Computed values

Compound, Symmetry, System, Theory, V/N [Å3/atom], measured
BiGa2Co4Nb4Sb, I-4, -, PBEsol, 16.4, -
Ga2In2PSb3, Cm, pressure: 4.5 GPa, r2SCAN, 27.5, -
chalcopyrite SnZnAs2, I-42d, -, vdW-DF-C09, 25.5, volume 25.04 Å³/atom (diffraction)
VTi2Si3, Amm2, pressure: 8 GPa, PET-OMat-S (machine-learned potential), 13.4, -
Pd3K2Te4, Fmmm, -, HSE06, 31.1, -
Be2Si2PBi3, C2, -, r²SCAN-L, 24.2, -
HfGe4SiN8, R3m, -, PBEsol, 10.3, -
SnBa2GeO6, P21, -, MACE-MPA-0 (machine-learned potential), 18.5, -
SnTiS2Se2, Pm, pressure: 6 GPa, HSE06+D3(BJ), 19.3, -
rock-salt TiC, -, -, MS-B86bl, 10.2, volume 10.13 Å³/atom (diffraction)
Ir, R-3m, -, TM, 14.1, Ir (Fm-3m): volume 14.15 Å³/atom (diffraction)
ZnN6, C2, +1% [100] uniaxial strain, r²SCAN+rVV10, 13.5, -